Calculated properties

Crystal	Symmetry	measured	Theory	Mean atomic volume [Å3/atom]
GeBi₂Te₄	R3̄m	volume = 29.61 Å³/atom (diffraction)	LDA	31.0
Ra4AsP3H4	R3m	-	TM	26.6
CaRhNiSi2	I-4m2	-	r2SCAN	15.8
NiCu₅Pt₂	I4/mmm	-	r2SCAN+SOC	12.3